Simulation summary

Ga3Ce3Ge2O10S3 (P-62c, no. 190) by r2SCAN0 -> formation energy -2.48 eV/atom
filled skutterudite Fe4CaSb12 by GGA-PBEsol -> formation energy -0.20 eV/atom
HoB2 (P6/mmm) by MS2 -> formation energy -0.61 eV/atom
orthorhombic potassium cyanide (Pmmn, no. 59) by B3LYP -> formation energy -0.43 eV/atom; vs measured: KCN (Fm-3m): formation enthalpy -113 kJ/mol (298 K)
cubic magnesium germanide by LAK -> formation energy -0.23 eV/atom; vs measured: formation enthalpy -115.2 kJ/mol (cubic, 298 K)
Ruddlesden-Popper strontium orthotitanate (I4/mmm, no. 139) by HSE -> formation energy -3.16 eV/atom; vs measured: formation enthalpy -2288 kJ/mol, or -3.387 eV/atom (298 K, Kubaschewski's thermochemical tables)
mixed-valence perovskite AuCsBr3 by HSE -> formation energy -0.98 eV/atom
FePS3 (C2/m) by revTPSS (remark: it relaxed far from the starting structure) -> formation energy -0.27 eV/atom
zincochromite (zinc chromite) by revPBE -> formation energy -1.75 eV/atom; vs measured: formation enthalpy -2.2921 eV/atom (298 K)
beta-disodium disulfide by HSEsol -> formation energy -0.93 eV/atom; vs measured: formation enthalpy -398 kJ/mol (powder, 298.15 K, experimental value quoted from the National Bureau of Standards tables)
double perovskite EuBa2SbO6 by GGA-PBEsol -> formation energy -2.58 eV/atom
thortveitite-type manganese(II) pyrophosphate (C2/m, no. 12) by revPBE -> formation energy -1.85 eV/atom
barium tin sulfide BaSnS2 (P2_1/c, no. 14) by rev-vdW-DF2 -> formation energy -1.42 eV/atom
cobalt diphosphide (P2_1/c, no. 14) by PBE+D3 -> formation energy -0.66 eV/atom
corundum-type Ti2O3 (R-3c) by BEEF-vdW -> formation energy -2.88 eV/atom; vs measured: formation enthalpy -367 kcal/mol (corundum)
CdNa2Ge2Se6 (Cc, no. 9) by RPBE (remark: it relaxed far from the starting structure) -> formation energy -0.60 eV/atom
kyawthuite (bismuth antimonate) (C2/c, no. 15) by vdW-DF3-opt2 -> formation energy -1.50 eV/atom
half-Heusler SnPtMn by rev-vdW-DF2 -> formation energy -0.28 eV/atom
cesium mercury tin sulfide Cs2HgSn3S8 (P2_12_12_1, no. 19) by DFT-LDA -> formation energy -0.63 eV/atom
MnNa2Ge2Se6 (I4/mcm, no. 140) by GGA-PBEsol -> formation energy -0.52 eV/atom
Laves phase CsBi2 (Fd-3m) by vdW-DF3-opt2 -> formation energy -0.40 eV/atom
FeGeO6H6 (P1, no. 1) by r²SCAN -> formation energy -1.26 eV/atom
Heusler AlVMn2 by HSE -> formation energy -0.36 eV/atom
manganese aluminum oxide spinel by r²SCAN -> formation energy -2.95 eV/atom; vs measured: formation enthalpy -2100 kJ/mol, or -3.11 eV/atom (298 K, thermochemical tables)
KV2O4(IO3)3 (Ima2) by vdW-DF-cx -> formation energy -1.27 eV/atom
antifluorite potassium telluride by revPBE+D3 -> formation energy -1.00 eV/atom
corundum-type V2O3 (R-3c) by rVV10 -> formation energy -2.47 eV/atom; vs measured: formation enthalpy -1218.8 kJ/mol (hexagonal, 298 K)
barium indium selenide Ba2In2Se5 (Pbca, no. 61) by r²SCAN -> formation energy -1.52 eV/atom
alpha-tantalum hemicarbide by GGA-PBE -> formation energy -0.61 eV/atom; vs measured: formation enthalpy -210 kJ/mol (298.15 K)
barium zinc oxysulfide (Cmcm, no. 63) by HSE -> formation energy -1.93 eV/atom
potassium hexafluoroyttrate (P2_1/c, no. 14) by BLYP -> formation energy -3.48 eV/atom
zinc arsenide (P4_2/nmc, no. 137) by MACE-MPA-0 (a learned potential that was trained on PBE), at its own relaxed structure and not DFT's -> formation energy -0.15 eV/atom; vs measured: formation enthalpy -136 kJ/mol